DFT-PBEsol predicts that rhombohedral SrNiCuZn in R3m, No. 160 has a volume of 19.4 Å³/atom.
r2SCAN+D3(BJ) predicts that tetragonal AgInGeSe$_{4}$ in I$\bar{4}$, No. 82 (uniaxial strain ∥ [001]: +0.5%) has a volume of 26.0 Å³/atom.
DFT (LDA) gives orthorhombic GaBAsSb in Pmm2, No. 25 a volume of 19.8 Å³/atom.
PET-MAD-S 1.6 (machine-learned potential) predicts that tetragonal aluminum nitride (AlN) in P4$_{2}$/mnm, No. 136 (uniaxial strain ∥ [110]: +3%) has a volume of 11.0 Å³/atom. Experiment gives unstrained AlN (P63mc) a volume of 10.43 Å³/atom (diffraction).
HISS predicts that tetragonal AuIn$_{3}$As$_{2}$Te$_{2}$ in P$\bar{4}$m2, No. 115 (2 GPa) has a volume of 29.3 Å³/atom.
DFT (LDA) gives Sb2Te2Se in P21/m a volume of 29.9 Å³/atom. In the lab, Sb2Te2Se (R-3m) shows a volume of 30.32 Å³/atom (302 K, diffraction).
MACE-MPA-0 (machine-learned potential) predicts that monoclinic lithium manganese(III) oxide (LiMnO$_{2}$) in P2/c, No. 13 has a volume of 9.8 Å³/atom. In the lab, LiMnO2 (Pmmn) shows a volume of 9.23 Å³/atom (diffraction).
SOGGA11 gives tetragonal TaMo$_{7}$ in P4/mmm, No. 123 a volume of 15.9 Å³/atom.
PET-OMAD-S (machine-learned potential) gives WMo2Pt in P4/mmm a volume of 15.2 Å³/atom.
r2SCAN-L predicts that tetragonal Ti$_{4}$IrPt in P4/mmm, No. 123 has a volume of 15.7 Å³/atom.
HISS predicts that Rb2PI5 in I4mm has a volume of 45.1 Å³/atom.
DFT-HSE06 gives tetragonal TiNbZn$_{2}$ in P4/mmm, No. 123 (uniaxial strain ∥ [100]: -2%) a volume of 15.5 Å³/atom.
DFT-HSE06 predicts that Ag2CdGeTe2Se2 in C2 (+1.5% biaxial strain in the (100) plane) has a volume of 29.7 Å³/atom.
Stillinger-Weber (force field) predicts that Cd5SeTe4 in R3m has a volume of 32.7 Å³/atom.
DFT-r2SCAN predicts that tetragonal La$_{2}$NiC$_{2}$ in I4/mmm, No. 139 has a volume of 18.8 Å³/atom.
DFT-PBEsol gives RuAsTe in P21/c a volume of 19.5 Å³/atom.